DFT-PBE predicts that ordered PbS0.5Se0.5 (R-3m) (ε_biax = +1.5% in the (0001) plane) has a calculated band gap of 0.35 eV. Experimentally, unstrained PbS0.5Se0.5 (alloy, Fm-3m) has a band gap of 0.33 eV (300 K).
hybrid DFT (HSE06) predicts that ordered Na0.5Li0.5S (P63/mmc) (+2.25% (0001) biaxial strain, out-of-plane dimension fixed) has a calculated band gap of 2.12 eV.